{"formula": "NiCrO4", "sg": "Cmcm", "xc": "PET-OMat-S (machine-learned potential)", "volume [Å³/atom]": 12, "experiment": "volume 11.57 Å³/atom (diffraction)"}
{"formula": "BiTe", "sg": "P-3m1", "xc": "GFN1-xTB (tight binding)", "volume [Å³/atom]": 31, "experiment": "volume 33.89 Å³/atom (diffraction)"}
{"formula": "As2 In7 N2 P3", "sg": "Cm, no. 8", "xc": "SevenNet-0 (machine-learned potential)", "volume [Å³/atom]": 24}
{"formula": "MnP-type CrP", "case": "(100) plane strained biaxially by -1.5%", "xc": "GGA-PBE", "volume [Å³/atom]": 12, "experiment": "unstrained CrP (Pnma): volume 12.47 Å³/atom (diffraction)"}
{"formula": "B2 KBr", "xc": "PET-MAD-S 1.6 (machine-learned potential)", "volume [Å³/atom]": 32, "experiment": "KBr (Fm-3m): volume 35.94 Å³/atom (diffraction)"}
{"formula": "Ba1 Hf1 O6 Sr1 Zr1", "sg": "Pmmm, no. 47", "case": "+0.5% strain applied along the [001] axis", "xc": "PET-OMat-S+D3(BJ) (machine-learned potential)", "volume [Å³/atom]": 14}
{"formula": "Li1 Nb1 Se3", "sg": "C2, no. 5", "xc": "PET-MAD-S 1.6 (machine-learned potential)", "volume [Å³/atom]": 22}
{"formula": "O6 Si2 Zr1", "sg": "C222, no. 21", "case": "(001) plane strained biaxially by +2.4%", "xc": "SevenNet-0+D3(BJ) (machine-learned potential)", "volume [Å³/atom]": 18}